Compound & Space group & System & observed & Theory & Cell volume per atom [A^3/atom] \\
\hline
GaAs & - & (001)-plane biaxial strain: +1.5% & unstrained GaAs (F-43m): volume = 22.59 Å³/atom (diffraction) & GFN1-xTB (tight binding) & 24.4 \\
RbSrFe4As4 & C2/m & - & - & PBEsol & 18.7 \\
rock-salt InN & Fm-3m & - & InN (P63mc): volume = 15.39 Å³/atom (diffraction) & rSCAN & 12.5 \\
TaTiGe$_2$ & Pmm2, orthorhombic & (100)-plane biaxial strain: -1% & - & PBEsol & 16.0 \\
ordered Sn$_{0.4}$Si$_{0.6}$ & Cm, monoclinic & (001)-plane biaxial strain: -1% & - & LDA & 24.8 \\
8H-SiC & P63mc & - & volume = 10.34 Å³/atom (8-layer polytype, diffraction) & MACE-MPA-0 (machine-learned potential) & 10.6 \\
PtNi & I4$_1$/amd, tetragonal & - & - & EAM (force field) & 12.6 \\
A15 IrTi$_3$ & Pm$\bar{3}$n, cubic & - & volume = 15.71 Å³/atom (diffraction) & PBE & 15.7 \\
Ga3Al5As8 & P3m1 & P3m1 order with 25% unlike pairs & - & r2SCAN & 22.8 \\
AgW$_2$ & P$\bar{3}$m1, trigonal & - & - & MACE-MPA-0 (machine-learned potential) & 16.5 \\
cubic perovskite TiPbO$_3$ & - & - & TiPbO3 (P4mm): volume = 12.67 Å³/atom (158 K, diffraction) & PBE & 12.6 \\
PdRb$_2$C$_2$ & P$\bar{3}$m1, trigonal & (0001)-plane biaxial strain: -0.75% & unstrained PdRb2C2 (P-3m1): volume = 26.30 Å³/atom (diffraction) & PBE & 26.9 \\
GaIn$_2$PAs$_2$ & Immm, orthorhombic & - & - & LDA & 20.5 \\
Cu2MgSnS4 & P-3m1 & - & - & AM05 & 22.4 \\
TaSrNO$_2$ & Ama2, orthorhombic & - & - & MACE-MPA-0 (machine-learned potential) & 13.4 \\
MgGeN$_2$ & P3m1, trigonal & +0.8% [0001] uniaxial strain & - & r²SCAN+D3(BJ) & 11.9 \\
Mg2GeSiN4 & Pc & -0.8% uniaxial strain along [100] & - & PET-MAD-S 1.6+D3(BJ) (machine-learned potential) & 11.0 \\
WMo6C7 & Cm & -1% biaxial strain in the (100) plane & - & PET-OMat-S (machine-learned potential) & 10.3 \\
ZnIn2S4 & Ama2 & - & ZnIn2S4 (R3m): volume = 22.65 Å³/atom (diffraction) & PET-OMat-S (machine-learned potential) & 25.0 \\
TiP$_2$S$_6$ & Fdd2, orthorhombic & - & volume = 24.13 Å³/atom (diffraction) & r2SCAN & 26.1 \\
SnSiO4 & P-6m2 & - & - & r2SCAN & 22.2 \\
SnLa$_3$ & Pm$\bar{3}$m, cubic & - & volume = 33.65 Å³/atom (diffraction) & PBE & 32.2 \\
PdFe$_5$ & P$\bar{3}$m1, trigonal & - & - & EAM (force field) & 12.5 \\
Ta$_2$Zn$_2$O$_7$ & C2/m, monoclinic & - & - & PBE & 14.0 \\